Calculated properties

At the DFT (r2SCAN) level, Ti<sub>7</sub>In<sub>2</sub>B<sub>12</sub> (space group #187) shows a formation energy per atom of -1.0 eV/atom.

At the DFT (r2SCAN) level, CoNi<sub>3</sub>Si<sub>4</sub> (space group #146) shows a formation energy per atom of -0.4 eV/atom.

Experiment gives LaCoO3 (R-3c) a formation enthalpy of -2.554 eV/atom (powder, 298.15 K, acid solution calorimetry). According to r2SCAN+U, lanthanum cobaltite (LaCoO<sub>3</sub>) (space group #11) has a formation energy per atom of -2.5 eV/atom.

According to DFT (r2SCAN), Na<sub>2</sub>AuB<sub>5</sub>O<sub>9</sub> (space group #19) has a formation energy per atom of -2.3 eV/atom.

At the DFT (r2SCAN) level, KBa3Sn2TaO10 (space group P4/nmm) shows a formation energy per atom of -2.7 eV/atom.

At the r2SCAN+rVV10 level, Pb<sub>2</sub>Y<sub>7</sub>Bi<sub>6</sub>CdTe<sub>24</sub> (space group #160) shows a formation energy per atom of -0.8 eV/atom.

At the r2SCAN+rVV10 level, CaLaSbO (space group P4/nmm) shows a formation energy per atom of -2.4 eV/atom.

At the HSEsol level, Mg<sub>8</sub>Zn<sub>3</sub>GaSe<sub>12</sub> (space group #8) shows a formation energy per atom of -1.2 eV/atom.

According to r2SCAN+U+rVV10, Li3Ni3TaO7 (space group R3) has a formation energy per atom of -2.1 eV/atom.

At the DFT (r2SCAN) level, Pd<sub>4</sub>SiSb<sub>7</sub> (space group #146) shows a formation energy per atom of -0.3 eV/atom.

According to r2SCAN+rVV10, HgCdPd<sub>4</sub>Te<sub>12</sub> (space group #2) has a formation energy per atom of -0.3 eV/atom.

According to r2SCAN+U, FeAuO3 (space group Pnma) has a formation energy per atom of -0.9 eV/atom.

According to hybrid DFT (HSE06), In<sub>3</sub>AlAs<sub>4</sub> (space group #121) has a formation energy per atom of -0.4 eV/atom.

According to DFT (r2SCAN), RhAl2 (space group Fm-3m) has a formation energy per atom of -0.7 eV/atom.

At the DFT (r2SCAN) level, Mg<sub>3</sub>ZnTe<sub>4</sub> (space group #215) shows a formation energy per atom of -0.9 eV/atom.

According to DFT (r2SCAN), Al<sub>23</sub>SnB<sub>8</sub>N<sub>32</sub> (space group #1) has a formation energy per atom of -1.3 eV/atom.